Al5B2P2As5 (R3m) | PET-MAD-S 1.6 (machine-learned potential) | K$_{0}$: 82 GPa
SnSi$_{3}$ (Cmcm), under biaxial strain of -3% in the (001) plane | GFN1-xTB (tight binding) | volume per atom: 23.1 Å^3/atom
hexagonal lanthanum(III) oxide (P$\bar{3}$m1), +3% [11$\bar{2}$0] uniaxial strain | PET-OMAD-S (machine-learned potential) (remark: doubtful: it relaxed to a cell whose proportions differ from the given one's by over 8%) | volume per atom: 16.0 Å^3/atom; vs experiment: unstrained La2O3 (Ia-3): volume = 18.62 Å³/atom (diffraction)
Li3SbS4 (I-42m) | vdW-DF3-opt1 | calculated bandgap energy: 1.99 eV